First-principles data

crystal  space group  system  lab value  functional  remark  result
germanium(II) telluride  Pmn21, no. 31  -  GeTe (Fm-3m): volume = 26.81 Å³/atom (diffraction)  DFT-LDA  doubtful  volume 25.6 A^3/atom
AcAgOSe  P4/nmm, no. 129  -  -  r2SCAN+D3(BJ)  -  orientationally averaged effective hole mass (harmonic average) 0.468 m_e
B6PSb5  P31m, no. 157  strained +4.5% in shear between [11-20] and [0001]  -  r2SCAN+D3(BJ)-ATM  doubtful  average electronic part of the relative permittivity 10.56; mean long-wavelength refractive index 3.249
Rb2NaAsBr2Cl4  I4/mmm  -  -  DFT (PBEsol)  -  formation energy -1.44 eV/atom
lanthanum zinc titanate  R-3, no. 148  -  La2ZnTiO6 (P21/c): band gap = 3.9 eV (powder, diffuse reflectance)  HSE06 hybrid DFT  -  calculated electronic band gap 4.92 eV
Ba2O6RuZn  Fm-3m, no. 225  under uniaxial strain of +2% in the [111] direction, other dimensions fixed  -  DFT-LDA  not the ground state  near-Fermi-level density of states (DOS, window half-width ≈ 0.2 eV) 0.593 states/eV per atom; degree of spin polarisation around EF 67.50 %; highest spin magnetic moment among all atomic sites 1.084 Bohr magnetons
Au2CuZn  P4/mmm, no. 123  -  -  SOGGA  -  formation energy -0.15 eV/atom
Ag2HgSiTe4  Pmn21, no. 31  -  -  DFT-LDA  doubtful: it includes the strain energy of another functional's geometry  formation energy -0.03 eV/atom
ordered In0.5Ga0.5Sb0.75As0.25  P3m1, no. 156  -1.5% equibiaxial strain in (0001)  -  PET-MAD-S 1.6 (machine-learned potential)  without LO-TO splitting  highest-frequency Γ mode without LO–TO splitting 225 1/cm
CdCu2Se2SiTe2  C2, no. 5  -  -  PBEsol0  -  volume 24.4 A^3/atom
Ta5WLi4  Cmmm  -  -  MACE-MPA-0 (machine-learned potential)  doubtful: it relaxed to a cell whose proportions differ from the given one's by over 8%  volume 17.8 A^3/atom
AuBrClINa4  P2/m, no. 10  -  -  DFT (PBEsol)  doubtful  orientationally averaged effective hole mass (harmonic average) 0.722 m_e